BaFe2H6 in P-31m, No. 162, no spin / r²SCAN / theoretical band gap 0.48 eV
Sb2TeSe2 in C2/m, No. 12 / HSE06 / theoretical band gap 0.68 eV
Cu2CdGeTeSe3 in Cm / r2SCAN+rVV10 / density 5.84 g/cm³ / energy above competing phases 18 meV/atom / cohesive energy 3.36 eV/atom
Co2Al9 in P2_1/c, No. 14, (011) slab, no spin / r²SCAN / surface energy 1.52 J/m2
La3Mn4Sn4 in Immm / PBEsol+DMFT at 600 K with a fixed double counting / magnetic ions' share of the states at the poorer edge of the gap by DMFT, taken as 0 if there is no gap or a wide band sets it 0.00 % / mean lasting moment of the Mn atoms by DMFT 3.74 μB
β-MoB in Cmcm / r²SCAN / density 8.60 g/cm³ / energy above competing phases 12 meV/atom / cohesive energy 6.41 eV/atom / states at Fermi level 0.43 per eV per atom; vs measured: density 8.4 g/cm³ (β)
BeAl2SiN4 in Pmn21 / derived from diffusion Monte Carlo on cohesion (with LDA's fixed nodes) and from the RPA on formation and cohesion (on r2SCAN's orbitals) / shortfall of the RPA's cohesive energy 0.22 eV per atom
Ti3SiN2 in P6_3/mmc, No. 194 / r²SCAN / bulk modulus 219 GPa
Ta5GaB2 in I4/mcm / r²SCAN / shear strain at the peak stress 20 % / ideal shear strength of the (001) planes along a 27.3 GPa
beta-bismuth monoiodide, (20-3) slab / r2SCAN+rVV10 / surface energy 0.18 J/m2
Cs2AgF4 in Cmce, No. 64 / r²SCAN / net magnetic moment 0.14 μB/atom; vs measured: saturation moment per atom 0.1143 μB (K2NiF4-type layered perovskite, powder, 5 K, field-magnetization scan)
VS (vanadium monosulfide) in P6_3/mmc, No. 194 / r2SCAN with spin-orbit coupling in second variation / orbital moment of the most magnetic atom in r2SCAN -0.019 μB
Gd2IrHg in Fm-3m, No. 225, (100) slab / r2SCAN+rVV10 / work function 3.10 eV
inverse perovskite Ti3InC, (310) slab / r²SCAN / surface energy 2.35 J/m2
HfNb2B4 in Immm / r²SCAN / net magnetic moment 0.00 μB/atom
Sc5Si3 in P63/mcm / r²SCAN / density 3.27 g/cm³ / energy above competing phases -89 meV/atom / cohesive energy 5.07 eV/atom / states at Fermi level 0.60 per eV per atom; vs measured: density 3.3 g/cm³ (Mn5Si3 type)